DFT results

We ran r²SCAN+SOC on a (100) slab of InPtRh2 [I4/mmm, No. 139] (8.0 Å thick layer) and found that its average DOS within approximately ±0.2 eV of the Fermi level is 1.190 states/eV per atom.
We ran HSE06 on a (11-20) slab of hexagonal perovskite rubidium cobalt trichloride [P6_3/mmc, No. 194] (6.9 Å thick layer) (remark: doubtful: the cell's symmetry or starting geometry may have kept it from a lower structure) and found that its E_vac − E_VBM is 7.25 eV.
We ran r²SCAN-L on LaTa2Ge2C [P4/mmm] and found that its average DOS within approximately ±0.4 eV of the Fermi level is 0.545 states/eV per atom.
When a (100) slab of Sn2AuLa5 [Pbam, No. 55] (12.1 Å thick layer) is calculated with BEEF-vdW, the average DOS within approximately ±0.2 eV of the Fermi level is 1.215 states/eV per atom.
We ran HSE06 on the (100) surface of CsAlTe2 [C2/c] (11.1 Å film) and found that its mean nearest-neighbour distance is 2.901 Å, its film thickness (nucleus to nucleus) is 10.40 Å and its minimum nearest-neighbour distance is 2.598 Å.
When a (110) slab of AgMn2Hf3 [P4/mmm, No. 123] (4.4 Å thick layer) is calculated with PBEsol, the mean nearest-neighbour distance is 2.532 Å, the film thickness (nucleus to nucleus) is 2.337 Å and the minimum nearest-neighbour distance is 2.453 Å.
When GaPd2Sr [C2/m, No. 12] is calculated with r²SCAN, the average DOS within approximately ±0.4 eV of the Fermi level is 0.380 states/eV per atom.
We ran HISS on a (11-20) slab of Y5CN4 [R-3m, No. 166] (3.4 Å thick layer) (remark: doubtful: it includes the strain energy of another functional's geometry) and found that its surface energy σ is 1.80 J/m².
We ran rev-vdW-DF2 on SbVS4 [P2/m, No. 10] and found that its calculated band gap is 0.00 eV.
We ran r²SCAN on the point defect Pt_i^{0} in PtZr6Ge2 [P31m, No. 157] (27-atom cell, μi = μi(pure element)) and found that its defect formation enthalpy ΔHf is -0.40 eV.
We ran HSE06 on Ti2NbSb [P4/mmm] and found that its calculated band gap is 0.00 eV.
We ran HSE06 on the point defect Va_Ta^{0} in gallium orthotantalate [Pnc2, No. 30] (24-atom host supercell) and found that its calculated HOMO-LUMO gap is 0.000 eV, its net magnetic moment of the simulation cell (spin only) is 5 μB and its maximum site-projected spin moment is 0.820 μB.
When the point defect Va_Sr^{0} (6-fold site) in HfSr4O6 [R-3c, No. 167] (44-atom host supercell) is calculated with HISS, the calculated largest gap near EF is 5.263 eV, the net magnetic moment of the simulation cell (spin only) is 2 μB and the maximum site-projected spin moment is 0.335 μB.
We ran r²SCAN+D3(BJ)-ATM on ordered Mg0.8Zn0.2In [P-1, No. 2] and found that its enthalpy of formation is -0.08 eV per atom.
We ran r²SCAN on a (001) slab of cadmium monosulfide [P4_2/mnm, No. 136] (10.4 Å thick layer) and found that its calculated band gap is 1.96 eV. When bulk CdS (P63mc) is measured, the band gap is 2.5 eV.
When Zr2TaMoC4 [P2/m] is calculated with PBEsol+DMFT, the maximum long-time d-shell magnetic moment in the paramagnetic phase is 0.131 μB, the largest equal-time local magnetic moment of any d shell is 1.744 μB and the mass enhancement factor is 1.058.